K2ZnTe2 (Ibam): calculated and measured properties

Band gap: measured: 3.0 eV (powder, optical) | calculated: mBJ 3.07 eV; G0W0 with spin-orbit coupling 3.38 eV; QSGW with the vertex 3.86 eV; optB86b-vdW 2.05 eV; r²SCAN+D4 2.40 eV; vdW-DF2 1.72 eV; DFT (PBE) 2.05 eV; DD-RSH-CAM 3.66 eV; hybrid DFT (HSE06) 2.89 eV; DFT (PBEsol) 2.03 eV; TM 2.07 eV; an optimally tuned hybrid with spin-orbit coupling 3.51 eV; DD-r²SCANH with spin-orbit coupling 3.32 eV; DFT (r2SCAN) 2.39 eV